DFT results

At the GGA-PBEsol level, rock salt TaC (space group #225) (pressure: 6 GPa) shows a bulk modulus of 372 GPa. In experiments on TaC (Fm-3m) at ambient pressure, the bulk modulus is 344 GPa (room-temperature experiment of Brown et al. 1966). At the PET-OMat-S (machine-learned potential) level, Li2AuGe (space group F-43m) shows a formation energy of -0.50 eV per atom.